tetragonal perovskite BaTiO3, (001) biaxial strain, ε = -1%
functional: rigid-ion Morse (force field)
remark: doubtful
V/N: 12.7 A^3/atom
observed: unstrained BaTiO3 (P4mm): volume 12.86 Å³/atom (diffraction)

CoAu2Ag in C2/m, no. 12, uniaxial strain ∥ [100]: +0.8%
functional: revPBE
magnetization M: 0.45 μB per atom

Ba2HgZnO4 in P4/mmm
functional: GGA-PBEsol
V/N: 18.3 A^3/atom

WNbV2O8 in Cmmm
functional: PET-OMat-S (machine-learned potential)
remark: doubtful: it relaxed to a cell whose proportions differ from the given one's by over 8%
compression modulus: 201 GPa

ZrTiO4 in Cmmm, +2.25% uniaxial strain along [010]
functional: GGA-PBEsol
directionally averaged hole effective mass (harmonic mean): 2.240 m0
total energy per atom referenced to zero strain: 6.742 meV/atom
uniaxial stress σ (positive in tension): 8.532 GPa

RuCoMnNi in Pmmm, no. 47
functional: r²SCAN
electronic DOS in a window of about ±0.2 eV centered on the Fermi energy: 1.070 states/eV per atom
Fermi velocity averaged over the Fermi surface: 2.923 10⁵ m/s
spin polarisation in the vicinity of the Fermi level: -2.37 %
maximum local spin moment: 3.516 Bohr magnetons

RhCuAl4 in P4/mmm, no. 123, under 9 GPa
functional: GGA-PBEsol
(V − V_0)/V_0: -6.787 %

CsGa7 in R-3m, no. 166, uniaxial strain ∥ [0001]: -1%
functional: PET-OMat-S (machine-learned potential)
V/N: 23.8 A^3/atom
observed: unstrained CsGa7 (R-3m): volume 22.97 Å³/atom (diffraction)

HfWTi2O8 in C222
functional: GGA-PBEsol
electronic DOS in a window of about ±0.4 eV centered on the Fermi energy: 0.490 states/eV per atom
spin polarisation in the vicinity of the Fermi level: 50.02 %
maximum local spin moment: 0.524 Bohr magnetons

CoCu3 in Cmmm, no. 65
functional: EAM (force field)
V/N: 11.6 A^3/atom

ordered Sc0.5In0.5N in P3m1, no. 156
functional: GGA-PBE
remark: doubtful
directionally averaged hole effective mass (harmonic mean): 0.613 m0

Hf2ZrNbN4 in P2/m, no. 10, (001) biaxial strain, ε = +1.2%
functional: SevenNet-0 (machine-learned potential)
total energy per atom referenced to zero strain: 2.717 meV/atom
average in-plane normal stress (+ tensile, − compressive): 3.019 GPa